## EuNb2O6 [P4/mmm], +1% uniaxial strain along [001]
DFT-PBEsol results
length of lattice vector a: 3.907 Å
unit-cell edge length c: 8.004 Å
crystal density: 5.895 g/cm3
average nearest-neighbor distance: 2.044 Å
shortest Nb–neighbor distance in the first coordination shell: 1.920 Å
longest Nb bond length in the first coordination shell: 2.082 Å

## monoclinic TiPtS2Se2 [No. 6]
SevenNet-l3i5+D3(BJ) (machine-learned potential) results
GH: 21.38 GPa
Young's modulus (Voigt–Reuss–Hill average): 56.87 GPa
polycrystalline Poisson's ratio ν (Hill average): 0.330

## monoclinic Zr2As3PS12 [No. 6]
r²SCAN+rVV10 results
remark: doubtful
harmonic average of the effective mass of holes over crystal directions: 0.854 m₀

## cubic strontium nickel manganese oxide (SrNi3Mn4O12) [No. 204]
PBE+U results
cell volume per atom: 10.1 Å³/atom

## triclinic Cd4Si3GeN8 [No. 1]
SevenNet-0+D3(BJ) (machine-learned potential) results
enthalpy of formation: -0.54 eV/atom

## orthorhombic ordered Mo0.75W0.25Se2 [No. 44]
r²SCAN+rVV10 results
remark: doubtful: two programs disagree under rev-vdW-DF2
harmonic average of the effective mass of holes over crystal directions: 0.914 m₀

## rhombohedral germanium(II) sulfide [No. 160], -0.75% biaxial strain in the (0001) plane
DFT-PBE results
E_strained − E_unstrained: 0.704 meV/atom
average in-plane stress (tensile positive): -0.718 GPa

## orthorhombic RbYOTe [No. 25]
HSE06@PBE results
theoretical min. direct gap: 0.861 eV

## L10 CoPt [No. 123]
DFT-PBE results
net magnetization: 1.14 μB per atom
experiment: net moment = 1.2 μB/atom

## titania (anatase), -0.75% uniaxial strain along [001]
Buckingham (force field) results
lowest zone-center optical phonon frequency (negative if imaginary): 227.1 cm⁻¹

## Co3ZnSi5 [P3m1], +3.6% biaxial strain in the (0001) plane, other dimensions held
DFT-PBE results
theoretical energy band gap: 0.00 eV

## ordered WS1.5Se0.5, free-standing 2D crystal, +1% uniaxial strain along a shortest lattice vector
DFT-PBEsol results
length of lattice vector a: 3.209 Å
b-axis lattice constant: 5.486 Å
average nearest-neighbor distance: 2.416 Å
thickness excluding van der Waals radii: 3.282 Å
shortest W–neighbor distance in the first coordination shell: 2.389 Å
longest W bond length in the first coordination shell: 2.527 Å

## SrFeCO2 [P4/mmm], spins alternating (001) planes
DFT-PBE results
net magnetization: 0.00 μB per atom

## tetragonal Fe-Co-Ni compound Fe4CoNi5 [No. 123], on the lattice of Fe4CoPt5
DFT-PBEsol results
net magnetization: 1.68 μB per atom

## K3RbO2 [Pn-3m], at 4 GPa
DFT (r2SCAN) results
theoretical min. direct gap: 2.344 eV

## orthorhombic platinum monosilicide, +1% biaxial strain in the (100) plane
DFT-PBEsol results
length of lattice vector a: 5.520 Å
b-axis lattice constant: 3.646 Å
unit-cell edge length c: 5.982 Å
crystal density: 12.31 g/cm3
average nearest-neighbor distance: 2.419 Å
shortest Pt–neighbor distance in the first coordination shell: 2.419 Å
experiment: PtSi (oP8, Pnma): a = 5.93 Å (on the paper's own axes); unstrained PtSi (Pnma): density = 12.4 g/cm³ (300 K)